First-principles data

formula	symmetry	system	method	remark	result	experiment
AgHg	P2$_{1}$3, cubic	-	PBEsol	-	density of states N(E) averaged over approximately E$_{F}$ ± 0.2 eV 0.276 states/eV per atom	-
Sn2O3	P21/c	-	PBE	-	formation energy from the elements -1.41 eV/atom	-
Fe$_{2}$CoNi	P4mm, tetragonal	-	PBEsol	-	volume 11.0 Å³/atom	-
HfTiGe$_{2}$O$_{8}$	I$\bar{4}$m2, tetragonal	cell parameters taken from HfZrGe$_{2}$O$_{8}$	PBE	-	average nearest-neighbor distance ⟨d$_{NN}$⟩ 1.851 Å; Ti-site bond length averaged over the 8 nearest neighbours 2.188 Å	-
YScAl$_{2}$O$_{6}$	P$\bar{3}$m1, trigonal	ε$_{biax}$ = +1.2% in the (10$\bar{1}$0) plane	PBEsol	-	volume 11.1 Å³/atom	-
hcp La	P63/mmc	+1.2% uniaxial strain along [11-20]	PBEsol	-	a 3.667 Å; cell length c 5.919 Å; ρ$_{calc}$ 6.650 g cm⁻³; mean lateral strain ε$_{lat}$ -0.289 %	unstrained La (α-La type, P63/mmc): density 6.15 g/cm³ (298 K)
Na$_{6}$LiAgS$_{4}$	C2/m, monoclinic	-	revPBE	-	theoretical direct band gap 2.830 eV	-
NbW$_{3}$S$_{8}$	P$\bar{6}$m2, hexagonal	(0001)-plane biaxial strain: +2.4%, cell clamped out of plane	PBE+D3(BJ)	-	average nearest-neighbor distance ⟨d$_{NN}$⟩ 2.438 Å; minimum first-shell coordination distance d$_{min}$ of Nb 2.458 Å; longest Nb bond length in the first coordination shell 2.458 Å	-
TiSeTe	-	freestanding sheet, uniaxial strain ε$_{xx}$ = +1%, x ∥ shortest lattice vector	PBE	doubtful	E$_{vac}$ − E$_{F}$ 5.02 eV	-
L12 PtNi$_{3}$	Pm$\bar{3}$m, cubic	under 8 GPa	PBE	-	magnetization M 0.59 Bohr magnetons per atom	PtNi3 (Cu3Au type (L1_2), ordered, Pm-3m) at ambient pressure: saturation moment per atom 0.38 μB (annealed, ordered; extrapolated to 0 K)
InSb$_{3}$Se$_{4}$Te$_{2}$	-	freestanding sheet	HSE06@PBE	doubtful	VBM depth below vacuum 5.54 eV	-
rhombohedral Al$_{4}$C$_{3}$	R$\bar{3}$m, rhombohedral	ε_[0001] = +3%, uniaxial	PBEsol	without LO-TO splitting	highest optical phonon frequency at Γ 790 cm⁻¹	Al4C3 (R-3m): highest zone-centre phonon 864 cm⁻¹ (the highest of six Raman-active modes, at room temperature, by Raman spectroscopy, on a powder)
In$_{4}$Te$_{3}$	R$\bar{3}$m, rhombohedral	-	PBEsol	-	density of states N(E) averaged over approximately E$_{F}$ ± 0.2 eV 0.460 states/eV per atom	-
rock-salt ScSb	-	-	PBE	-	density of states N(E) averaged over approximately E$_{F}$ ± 0.2 eV 0.180 states/eV per atom; Fermi-surface average of v$_{F}$ 6.593 10⁵ m/s	-
Pb2SbBr	P3m1	-0.75% biaxial strain in the (0001) plane	PET-OMat-S (machine-learned potential)	-	strain energy 0.609 meV atom⁻¹; average in-plane normal stress (+ tensile, − compressive) -0.320 GPa	-
LiLaBi$_{2}$O$_{7}$	I$\bar{4}$m2, tetragonal	shear strain of +1.8% between the [100] and [001] directions	r²SCAN	doubtful	density of states N(E) averaged over approximately E$_{F}$ ± 0.4 eV 0.078 states/eV per atom	-
NbMoS$_{4}$	R3m, rhombohedral	ε_[1$\bar{1}$00] = -0.8%, uniaxial	GFN1-xTB (tight binding)	-	theoretical band-gap energy 0.00 eV	-
Ba$_{2}$SrTi$_{3}$O$_{9}$	Cmmm, orthorhombic	under 20 GPa	r²SCAN	-	electron effective mass m* 0.57 m_0	-
Cs$_{2}$FI	R$\bar{3}$m, rhombohedral	under 3 GPa	PBE	-	lowest zone-center optical phonon frequency (negative if imaginary) 56.40 cm⁻¹; mean clamped-ion dielectric constant 3.006	-
Zr2Ti2Si3Ge	Pm	-1.2% biaxial strain in the (100) plane	LDA	-	volume 15.6 Å³/atom	-
MgZn$_{2}$S$_{2}$Se	P3m1, trigonal	-	PBE	-	volume 22.3 Å³/atom	-
Zn$_{5}$STe$_{4}$	R3m, rhombohedral	-	PBE	-	volume 27.6 Å³/atom	-
thortveitite-type In$_{2}$Ge$_{2}$O$_{7}$	-	under 6 GPa	PET-OMat-S (machine-learned potential)	-	volume 12.9 Å³/atom	In2Ge2O7 (C2/m) at ambient pressure: volume 12.73 Å³/atom (300 K, diffraction)
h-BN	P6$_{3}$/mmc, hexagonal	ε_[11$\bar{2}$0] = -2%, uniaxial	LDA	-	strain energy 9.620 meV atom⁻¹; uniaxial stress (tension positive) -18.02 GPa	-
ZrTi$_{3}$O$_{8}$	P2/m, monoclinic	ε$_{biax}$ = +1.5% in the (100) plane	PBE	doubtful	electron effective mass m* 1.01 m_0	-
TiCoPtRu	Pmmm, orthorhombic	-	r²SCAN	-	volume 13.4 Å³/atom	-
MgCdCa$_{2}$O$_{4}$	P3m1, trigonal	-	PET-OMat-S (machine-learned potential)	-	G$_{H}$ 32.20 GPa; Young's modulus (Voigt–Reuss–Hill average) 86.63 GPa; elastic constant C$_{11}$ 119.7 GPa; elastic constant C$_{12}$ 90.86 GPa; elastic constant C$_{13}$ 61.48 GPa; elastic constant C$_{33}$ 174.8 GPa	-
Nb$_{5}$S$_{4}$	I4/m, tetragonal	-	PET-OMat-S (machine-learned potential)	-	elastic constant C$_{44}$ 85.07 GPa; ν$_{H}$ 0.266; aggregate compressional wave velocity V$_{P}$ 6.211 km/s; transverse wave speed c$_{T}$ in a polycrystalline solid 3.510 km/s; Debye temperature (elastic) 447.4 K	-
CrTeMo2O12	I4mm	on the lattice of WTeMo2O12	PBE	doubtful	average nearest-neighbor distance ⟨d$_{NN}$⟩ 1.814 Å; Cr-site bond length averaged over the 6 nearest neighbours 1.869 Å	-
SnSi$_{5}$Ge$_{6}$	P3m1, trigonal	-	SevenNet-l3i5 (machine-learned potential)	-	G$_{H}$ 29.83 GPa; Young's modulus (Voigt–Reuss–Hill average) 78.10 GPa; elastic constant C$_{11}$ 112.7 GPa; elastic constant C$_{12}$ 49.82 GPa; elastic constant C$_{13}$ 41.82 GPa; elastic constant C$_{33}$ 121.4 GPa	-
Hf$_{3}$Sn$_{3}$N$_{8}$	R$\bar{3}$m, rhombohedral	-	MACE-MPA-0 (machine-learned potential)	without LO-TO splitting	highest optical phonon frequency at Γ 673 cm⁻¹	-
rutile MgF$_{2}$	-	-	RPBE	-	lowest zone-center optical phonon frequency (negative if imaginary) 81.78 cm⁻¹	-